Crystal & Space group & Case & Functional & Average volume per atom [Å³ per atom] & observed \\
\hline
Sr$_{2}$SnO$_{4}$ (strontium orthostannate) & P2$_{1}$/c & uniaxial [010] strain of +0.8% & DFT-r2SCAN & 17 & - \\
BaLuTe$_{2}$Cl & P4/mmm & - & DFT-PBEsol & 34 & - \\
CaCo$_{5}$ & P6/mmm & - & BEEF-vdW & 14 & - \\
Au2WSe & R-3m & - & HISS & 20 & - \\
In4GaB2P7 & Imm2 & - & DFT-PBEsol & 20 & - \\
Ti$_{2}$VS$_{2}$Se$_{4}$ & P3m1 & - & rev-vdW-DF2 & 21 & - \\
Sn2CSi5 & Cmm2 & - & DFT-r2SCAN & 20 & - \\
HfZr$_{2}$PtAu$_{2}$Al$_{3}$ & Amm2 & biaxially strained by -3% in the (001) plane & DFT-r2SCAN & 18 & - \\
Ba2In5Al3 & P-4m2 & at 1 GPa & PET-MAD-S 1.6 (machine-learned potential) & 27 & - \\
Au$_{2}$CuSnTe$_{4}$ & I$\bar{4}$2m & - & PET-MAD-S 1.6 (machine-learned potential) & 30 & - \\
Co4ZnAl3 & P4/mmm & - & AM05 & 11 & - \\
NdGaO3 & Pnma & +3% biaxial strain in the (001) plane & MACE-MPA-0 (machine-learned potential) & 12 & unstrained NdGaO3 (Pnma): volume = 11.44 Å³/atom (diffraction) \\
SrPdIn & Pnma & - & DFT-PBEsol & 24 & - \\
β-indium monoselenide & - & uniaxial [0001] strain of +2% & r2SCAN+D3(BJ) & 30 & - \\
rock-salt yttrium monoselenide & - & uniaxial [001] strain of -1.6% & SOGGA & 23 & unstrained YSe (Fm-3m): volume = 23.76 Å³/atom (diffraction) \\
C$_{7}$H$_{4}$BrNO & P2$_{1}$ & - & r2SCAN+D3(BJ) & 11 & volume = 11.71 Å³/atom (100 K, diffraction) \\
CS$_{14}$ & R$\bar{3}$m & under an applied pressure of 6 GPa & DFT (LDA) & 18 & CS14 (R-3m) at ambient pressure: volume = 25.30 Å³/atom (diffraction) \\
Y$_{2}$RePt$_{3}$Si$_{4}$ & P$\bar{4}$m2 & - & SG4 & 17 & - \\
C$_{4}$H$_{10}$Cl$_{2}$N$_{10}$Zn & C2/c & - & rVV10 & 11 & volume = 11.06 Å³/atom (120 K, diffraction) \\
Zr$_{2}$CoNiSb$_{2}$ & P$\bar{4}$m2 & - & r2SCAN+rVV10 & 19 & - \\
FeSi-type PtAl & - & uniaxial [110] strain of +0.5% & MEAM (force field) & 15 & - \\
NaAlAg$_{2}$Cl$_{6}$ & R3 & under an applied pressure of 6 GPa & DFT-PBEsol & 19 & - \\
Ca3ZnO & Pm-3m & +2% biaxial strain in the (110) plane & DFT-PBEsol & 22 & - \\
Sn3Ge2SiN8 & R3m & +1% uniaxial strain along [1-100] & PET-OMat-S (machine-learned potential) & 12 & - \\